1. LaFeIrSn₂ (I-4m2): MACE-MPA-0 (machine-learned potential) (remark: not the ground state) frequency of the lowest Γ-point optical mode (negative values denote imaginary frequencies) -35.12 cm^-1
2. Fe₂Cu₃Ge (P6₃/mmc): OFR2 ΔH_f 0.18 eV/atom
3. carbon diselenide (Cmce), at 0.5 GPa: LDA volume 23.3 Å3/atom
4. PdPtSi₂ (P4mm), +0.5% uniaxial strain along [100]: SOGGA volume 14.0 Å3/atom
5. C₄H₆Cl₁₀Si₄ (P-1): r²SCAN+D3(BJ) volume 18.6 Å3/atom [expt.: volume = 18.94 Å³/atom (293 K, diffraction)]
6. PbSi5Se8 (C2/m): HSE06 (remark: doubtful: it includes the strain energy of another functional's geometry) ΔH_f -0.13 eV/atom
7. Cr₂Ru (Fd-3m): r2SCAN unit-cell edge length a 6.607 Å, mass density 9.447 g/cc, average nearest-neighbor distance 2.470 Å, minimum first-shell distance around Ru 2.739 Å, longest Ru bond length in the first coordination shell 2.861 Å
8. Sc3Ag2Si4 (C2/m): r2SCAN volume 17.6 Å3/atom
9. Hf₂TiTaO₈ (C2/m): HSE06 magnetization M 0.08 μB/atom
10. Ti3Ge2SiN8 (R3m): SevenNet-0 (machine-learned potential) elastic constant C44 96.93 GPa, Poisson's ratio ν_H in the Hill approximation 0.289, polycrystalline longitudinal sound velocity 8.614 km/s, polycrystalline transverse sound velocity 4.691 km/s, Debye temperature from elastic wave velocities 716.1 K
11. Hf₄Fe₃Pt (Pmmm), spins ferromagnetic: rMS-RPBEl mean density of states in a window of roughly ±0.4 eV centred on E_F 0.592 states/eV per atom, degree of spin polarisation around E_F 35.23 %, largest atomic spin magnetic moment 1.195 μ_B
12. BaAg₂GeSe₃S (Cm), +0.75% biaxial strain in the (010) plane: PBEsol mean density of states in a window of roughly ±0.2 eV centred on E_F 0.010 states/eV per atom, total energy per atom referenced to zero strain 0.564 meV atom⁻¹, average in-plane normal stress (+ tensile, − compressive) 0.523 GPa
13. Au₆Sn₂Bi₃Sb (Amm2): PBEsol mean density of states in a window of roughly ±0.4 eV centred on E_F 0.441 states/eV per atom
14. Fe₇Pb (I4/mmm): HSE06 mean density of states in a window of roughly ±0.2 eV centred on E_F 0.466 states/eV per atom, degree of spin polarisation around E_F -50.01 %, largest atomic spin magnetic moment 3.082 μ_B
15. Nb₃ZnIn₂ (P4/mmm): r2SCAN unit-cell edge length a 2.927 Å, c-axis length 12.76 Å, mass density 8.713 g/cc, average nearest-neighbor distance 2.857 Å, minimum first-shell distance around Zn 2.787 Å, longest Zn bond length in the first coordination shell 2.927 Å
16. La3Cd4 (Immm): MACE-MPA-0 (machine-learned potential) frequency of the lowest Γ-point optical mode (negative values denote imaginary frequencies) 30.33 cm^-1
17. OsO2F4 (P61), +1% biaxial strain in the (0001) plane: LDA calculated VBM–CBM gap 1.91 eV
18. CaLa₂Ni₄Ga₂ (C2/m): r2SCAN calculated VBM–CBM gap 0.00 eV
19. TaMn₂P₂ (I4/mmm), on the lattice of ZrMn2P2: optB88-vdW mean density of states in a window of roughly ±0.2 eV centred on E_F 0.981 states/eV per atom
20. Al₂TaNbO₈ (P-1): r2SCAN volume 10.0 Å3/atom
21. Zn₂InSb₂ (I4/mmm), +2.4% biaxial strain in the (110) plane, other dimensions held: PBEsol mean density of states in a window of roughly ±0.2 eV centred on E_F 0.336 states/eV per atom, total energy per atom referenced to zero strain 5.767 meV atom⁻¹, average in-plane normal stress (+ tensile, − compressive) 1.517 GPa
22. HfWTi2Si4 (Pmm2): r2SCAN unit-cell edge length a 3.066 Å, unit cell dimension b 8.189 Å, c-axis length 4.922 Å, mass density 7.667 g/cc, average nearest-neighbor distance 2.623 Å, minimum first-shell distance around Ti 2.585 Å
23. CaRhAs (P4₂/mmc): PBEsol frequency of the lowest Γ-point optical mode (negative values denote imaginary frequencies) -110.8 cm^-1, k at 193 nm 1.537
24. YHg₂Al₂ (I4/mmm), on the lattice of YAu2Al2: r²SCAN+SOC mean density of states in a window of roughly ±0.2 eV centred on E_F 0.205 states/eV per atom
25. MgCuSe₂ (P-6m2): PET-MAD-S 1.6 (machine-learned potential) elastic constant C44 14.47 GPa, Poisson's ratio ν_H in the Hill approximation 0.388, polycrystalline longitudinal sound velocity 4.144 km/s, polycrystalline transverse sound velocity 1.771 km/s, Debye temperature from elastic wave velocities 212.6 K
26. WMoTe₄ (Amm2): LDA m_h* (harmonic average over directions) 1.516 mₑ
27. In₂Ga₃AlAs₆ (C222): GW (G0W0@HSE06) calculated minimum direct band gap 1.311 eV
28. Li8SnSiO8 (Amm2): LDA+U calculated VBM–CBM gap 3.38 eV
29. CdAsI (P2₁/m), +3% biaxial strain in the (001) plane: rVV10 longest Cd bond length in the first coordination shell 2.857 Å, out-of-plane strain ε_⊥ for the (001) orientation -3.728 %
30. niobium dioxide (Pbca): MACE-MPA-0 (machine-learned potential) structural energy difference relative to the I41/a form 56.22 meV atom⁻¹
31. InAl₂As₃ (Imm2), +2% uniaxial strain along [001]: PBEsol unit-cell edge length a 4.081 Å, unit cell dimension b 12.24 Å, c-axis length 5.928 Å, mass density 4.415 g/cc, average nearest-neighbor distance 2.487 Å, minimum first-shell distance around As 2.458 Å
32. Y4AlAs5 (I4/m): BEEF-vdW mean density of states in a window of roughly ±0.2 eV centred on E_F 0.116 states/eV per atom